DFT results

## Ca1 Ga2 Pt2 Sc1 (space group P-3m1), Hf_Sc center, sublattice concentration 1/6
PBEsol results
DOS near E_F (about ±0.4 eV): 0.581 states/eV per atom

## Fe2 Mg1 (space group Fd-3m), neutral Fe_Mg center, magnesium-rich, 24 atoms/cell
r2SCAN results
E_form: 0.1 eV

## Co1 Pt1, (001) film, thickness ≈ 7 Å
r2SCAN+SOC results
work function: 5.4 eV

## B2 RuSi, In_Si center, sublattice concentration 1/16
PBEsol results
DOS near E_F (about ±0.4 eV): 0.163 states/eV per atom

## GaAl3P2As2 (space group R3m), neutral Ga vacancy, 32-atom cell, from the pure elements
r2SCAN results
E_form: 4.7 eV

## NiAu3 (space group P4/mmm), neutral C interstitial, 32-atom cell, Au-rich
r2SCAN+SOC results
remark: doubtful: it includes the strain energy of another functional's geometry
E_form: 1.2 eV

## Ag1 Al3 Co1 Ni1 (space group I4/mmm)
HSE06 results
atomic volume: 13 Å3/atom

## Al5 Co2 Ni2 Rh1(110) (space group P4/mmm), 6.1 Å slab
PBEsol results
DOS near E_F (about ±0.2 eV): 0.624 states/eV per atom
largest on-site spin moment: 0.202 Bohr magnetons

## Ba4 Br1 Sb1 Te2 (space group I4/mmm)
HSE06 results
computed E_g: 1.2 eV

## monoclinic ZrO2, Rh_Zr center, sublattice concentration 1/8
r2SCAN results
computed maximum bandgap in the neighbourhood of the Fermi energy: 1.493 eV
computed energy separation between the highest filled and lowest empty states: 0.506 eV
experiment: undoped ZrO2 (P21/c): band gap 5.5 eV

## P2 Pd1 S6 (space group C2), sheet, number of layers: 1
r2SCAN results
computed minimum direct energy gap: 1.218 eV

## Ru1 Si1 Ti1 (space group Pnma), neutral Li_i center, 24-atom supercell
r2SCAN results
displacement d_max of the most displaced host atom: 0.323 angstrom

## Hg1 Mg1 S2(010) (space group Pna21), 4.1 Å slab
HSE06 results
electron affinity (EA): 3.5 eV

## V4WRu (space group P4/mmm), (101) surface, 11.3 Å film
HSE06 results
work function: 3.9 eV

## Al3 In4 N7 (space group I-4m2), Pb_In center (site 1 of 2), 12.5% Pb-doped
vdW-DF3-opt1 results
computed maximum bandgap in the neighbourhood of the Fermi energy: 0.311 eV
computed energy separation between the highest filled and lowest empty states: 0.000 eV

## N1 Sc3 Zn1 (space group R-3c)
PET-OMAD-S+D3(BJ) (machine-learned potential) results
remark: without LO-TO splitting
highest Γ-point phonon frequency: 520 cm^-1

## Cu1 Nb1 Pd6 (space group P4/mmm), neutral v_Nb center, 32-atom supercell, elemental reference states
r2SCAN+rVV10 results
E_form: 3.7 eV

## La1 Rh1 Si2(001) (space group Cmcm), 4.2 Å slab
rev-vdW-DF2 results
work function: 4.1 eV

## N4 Nb2 Ta1 V1(11-20) (space group P-6m2), 7.2 Å slab
EV93 results
DOS near E_F (about ±0.2 eV): 0.333 states/eV per atom
spin polarization near E_F: 28.13 %
largest on-site spin moment: 1.206 Bohr magnetons

## Ir1 Ni3 Y2 (space group R-3m), neutral v_Ir center, 24-atom supercell
LAK results
DOS near E_F (about ±0.4 eV): 0.749 states/eV per atom

## Bi1 Sb1 Sn2 Te5(010) (space group Cm), 9.3 Å slab
rSCAN results
electron affinity (EA): 4.4 eV

## Ta1 W6(10-10) (space group R-3), 10.3 Å slab
PET-OMat-S (machine-learned potential) results
E_surf: 3.3 J/m^2

## Mg1 Rh2 Zn2(100) (space group P4/mbm), 10.3 Å slab
HSE06 results
work function: 4.1 eV

## Ag2 Se1 Te2(100) (space group C2/m), 10.4 Å slab
mBEEF results
remark: doubtful: it includes the strain energy of another functional's geometry
E_surf: 0.3 J/m^2